When TaW3B4 [Pmm2] is calculated with PBEsol, the density of states N(E) averaged over approximately EF ± 0.2 eV is 0.346 states/eV per atom. We ran MS1 on Ba4GeS5 [I4] (remark: doubtful: the cell isn't fully relaxed) and found that its volume per atom is 32 Å³ per atom. When MgCdSn2O6 [Pm] is calculated with LDA (remark: doubtful), the mh* (harmonic average over directions) is 1.614 m_e. We ran PBEsol on Cd3HgZn2Se6 [P1] and found that its ΔEf is -0.5 eV/atom. We ran LDA on Fe3Pb [P6_3/mmc] and found that its density of states N(E) averaged over approximately EF ± 0.2 eV is 0.792 states/eV per atom, its spin polarization near the Fermi level is 2.35 % and its largest on-site spin moment is 2.152 Bohr magnetons. We ran HSE06+BSE on FrKF2 [R-3m] and found that its exciton binding energy (lowest direct state) is 0.960 eV, its lowest dipole-allowed exciton energy is 6.068 eV and its refractive index at 589 nm including excitonic effects is 1.605. We ran r2SCAN+D3(BJ) on V5In [Cmmm] and found that its density of states N(E) averaged over approximately EF ± 0.4 eV is 0.842 states/eV per atom. When HfLi2 [P6/mmm] is calculated with r2SCAN, the theoretical density is 5.650 g/cm³, the average nearest-neighbour interatomic distance is 2.791 Å, the unit cell dimension a is 4.836 Å, the unit-cell parameter c is 2.791 Å and the avg. NN distance at the Li site (3 neighbors) is 2.791 Å. We ran r2SCAN on ScZnIn2 [P4/mmm] and found that its phonon contribution to the basal-plane electrical resistivity at 300 K is 10.15 uOhm cm, its c-axis ρe-ph at 300 K is 10.34 uOhm cm, its λep is 0.238 and its electron mean free path λ (300 K) is 16.09 nm. We ran r2SCAN on NaCsSeO4 [I-4] and found that its CBM effective mass is 0.61 m_e. We ran HSE06+D3 on GaCl2I [P-1] (at 2 GPa) and found that its unit cell dimension a is 6.533 Å, its unit-cell parameter b is 6.387 Å, its unit-cell parameter c is 7.031 Å, its theoretical density is 3.859 g/cm³, its average nearest-neighbour interatomic distance is 2.245 Å and its smallest first-neighbour distance of gallium is 2.125 Å. We ran PBEsol on Ga2B2P3Sb [R3m] (remark: without LO-TO splitting) and found that its maximum zone-center phonon frequency (no LO-TO splitting) is 746 cm-1. We ran PET-OMat-S (machine-learned potential) on Ba2Zn2SiPb [P-6m2] (+1.5% shear strain between [1-100] and [11-20]) and found that its lowest zone-center optical phonon frequency (negative if imaginary) is 15.29 cm-1. When Ti2RuMoN2 [Imm2] is calculated with LDA, the density of states N(E) averaged over approximately EF ± 0.2 eV is 0.398 states/eV per atom. We ran MACE-MPA-0 (machine-learned potential) on Pd2Cu2Sn [I4mm] and found that its lowest zone-center optical phonon frequency (negative if imaginary) is 78.25 cm-1. When Mn2NiPt9 [P-3m1] (+0.8% biaxial strain in the (0001) plane) is calculated with PBEsol, the density of states N(E) averaged over approximately EF ± 0.4 eV is 1.103 states/eV per atom, the spin polarization near the Fermi level is 1.01 %, the largest on-site spin moment is 3.744 Bohr magnetons, the E_strain is 2.584 meV/atom and the mean biaxial stress (tension positive) is 3.509 GPa. We ran PET-MAD-S 1.6 (machine-learned potential) on NaCu2VSe4 [P-42m] and found that its isotropic shear modulus μ (Hill approximation) is 7.36 GPa, its E_Hill is 20.02 GPa, its C11 is 59.00 GPa, its C12 is 13.27 GPa, its C13 is 8.14 GPa and its C33 is 40.48 GPa. We ran HSE06 on Hf3NbAl2 [C2/m] and found that its volume per atom is 19 Å³ per atom. We ran r2SCAN on RhCu2Zn3 [P4/mmm] and found that its ρ(300 K) is 7 uOhm cm. We ran GFN1-xTB (tight binding) on zinc-blende GaN [F-43m] (+3% biaxial strain in the (110) plane, other dimensions held) and found that its E_strain is 15.83 meV/atom and its mean biaxial stress (tension positive) is 6.085 GPa. We ran HSE06 on MgLaCu2Al [I-4m2] and found that its ΔEf is -0.3 eV/atom. We ran r2SCAN on ordered Cs0.5Rb1.5Te [P-4m2] and found that its calculated bandgap energy is 2.2 eV. We ran PBEsol on LaGe5 [Immm] (+2.25% biaxial strain in the (100) plane, other dimensions held) and found that its density of states N(E) averaged over approximately EF ± 0.2 eV is 0.443 states/eV per atom, its E_strain is 10.91 meV/atom and its mean biaxial stress (tension positive) is 3.609 GPa. When BeAg2TiS4 [I-42m] (-3% uniaxial strain along [100]) is calculated with r2SCAN (remark: without LO-TO splitting), the maximum zone-center phonon frequency (no LO-TO splitting) is 482 cm-1. Experiment gives LaAlO3 (R-3c) a volume of 11.05 Å³/atom (diffraction). When rhombohedral LaAlO3 is calculated with PBEsol+D3(BJ), the volume per atom is 11 Å³ per atom. When SrAgZnGa [R3m] is calculated with LDA, the calculated bandgap energy is 0.0 eV. We ran WC+SOC on ZrP2 [P6/mmm] (on the lattice of ZrGa2) and found that its calculated bandgap energy is 0.0 eV. When LaAl2Si2 [P-3m1] (+1% biaxial strain in the (0001) plane) is calculated with HSE06, the density of states N(E) averaged over approximately EF ± 0.2 eV is 0.323 states/eV per atom, the E_strain is 1.797 meV/atom and the mean biaxial stress (tension positive) is 1.298 GPa. When RbCs2OCl [P4/mbm] is calculated with PBEsol, the volume per atom is 34 Å³ per atom. We ran r2SCAN+SOC on Zr3Sn [Cmcm] and found that its density of states N(E) averaged over approximately EF ± 0.2 eV is 0.710 states/eV per atom. As measured, unstrained PbTiO3 (P4mm) has a volume of 12.63 Å³/atom (diffraction). We ran PBEsol on tetragonal PbTiO3 [P4mm] (+3% biaxial strain in the (100) plane) and found that its volume per atom is 13 Å³ per atom. When ScRhPdCu [Pmmm] is calculated with HSE06, the density of states N(E) averaged over approximately EF ± 0.2 eV is 0.336 states/eV per atom and the average electron speed at the Fermi level is 6.500 10⁵ m/s.